DFT results

crystal, symmetry, case, method, remark, bulk resistivity at room temperature [μΩ cm], experiment
alpha-ditantalum carbide, P-3m1, -3.6% biaxial strain in the (0001) plane, PBEsol, -, 12.7, unstrained Ta2C (P-3m1): resistivity 49 μΩ cm (293 K)
hcp yttrium, P6_3/mmc, -, r²SCAN, -, 60.5, "resistivity 59.6 μΩ cm (hcp, 298 K)"
CGeTi2 MAX phase, P6_3/mmc, "+3% biaxial strain in the (0001) plane, other dimensions held", PBEsol, -, 20.3, "unstrained CGeTi2 (211 MAX phase, P63/mmc): resistivity 30 μΩ cm (300 K)"
fluorite-type lutetium dihydride, -, +2.25% biaxial strain in the (001) plane, r²SCAN, -, 15.1, "unstrained LuH2 (cubic fluorite, Fm-3m): resistivity 9.3 μΩ cm (295 K, four-probe resistivity)"
CuNiAl3, P3m1, -, PBEsol, -, 4.9, -
gamma-TiAl, P4/mmm, -, PBEsol, -, 19.7, TiAl (phase not stated): resistivity 48.5 μΩ cm (fused sample)
iridium(IV) oxide, P4_2/mnm, at 6 GPa, PBEsol, -, 7.5, "IrO2 (rutile, P42/mnm) at ambient pressure: resistivity 49 μΩ cm (300 K)"
NaCl-type yttrium monoarsenide, -, -4.5% biaxial strain in the (001) plane, PBEsol, -, 16.1, -
elemental potassium, Im-3m, -, r²SCAN, -, 3.4, resistivity 6.8 μΩ cm (293 K)
breithauptite (NiSb), P63/mmc, -, r²SCAN, -, 8.4, -
palladium, -, +2.25% biaxial strain in the (001) plane, PBEsol, -, 8.5, unstrained Pd (Fm-3m): resistivity 10.7 μΩ cm (99.9% purity)
SrCdGe, P-6m2, -, PBEsol, -, 83.8, -
HfZrN2, P-6m2, -, r²SCAN, -, 19.9, -
Al2TaTi, P4/mmm, -, PBEsol, -, 16.2, -
Co6TaTi, P-6m2, -, PBEsol, -, 18.9, -
hexagonal rhenium diboride, -, at 8 GPa, PBEsol, -, 5.3, -
HfMoC, P3m1, -, PBEsol, -, 112.8, -
ordered TiTa0.5Nb0.5C2, P4/mmm, -, PBEsol, -, 17.0, -
AuCuSn2, P-3m1, -, PBEsol, -, 7.7, -
AlBaSi, P-6m2, on the lattice of BaAlGe, PBEsol, doubtful, 74.4, -
WTaC, R3m, -, PBEsol, -, 18.4, -
molybdenum, -, at 7.5 GPa, PBEsol, -, 4.8, "Mo (bcc, Im-3m) at ambient pressure: resistivity 5.2 μΩ cm (273 K)"
WTa2, P-3m1, -, PBEsol, -, 10.9, -
TiHfCO, P4/mmm, -, r²SCAN, -, 23.6, -
Nb2VCN2, P-6m2, -, r²SCAN, -, 18.9, -
ditantalum silicide, I4/mcm, "+3% biaxial strain in the (110) plane, other dimensions held", PBEsol, -, 45.6, "unstrained Ta2Si (C16, I4/mcm): resistivity 124 μΩ cm"
N4NbTiZr2, P-6m2, on the lattice of HfZr2NbN4, PBEsol, -, 51.0, -
B2 YZn, Pm-3m, -, r²SCAN, -, 40.1, "resistivity 30 μΩ cm (β' (ordered beta-brass type), single crystal, 298 K, approximate value)"
C3Si2Ta, P3m1, -, PBEsol, doubtful, 151.6, -
rock-salt hafnium(III) nitride, Fm-3m, -, PBEsol, -, 11.2, resistivity 33 μΩ cm (fcc)
TaMo2, I4/mmm, -, PBEsol, -, 3.9, -
white tin (elemental tin), -, at 6 GPa, PBEsol, -, 6.5, "Sn (I41/amd) at ambient pressure: resistivity 11.5 μΩ cm (polycrystal, 273 K, handbook value)"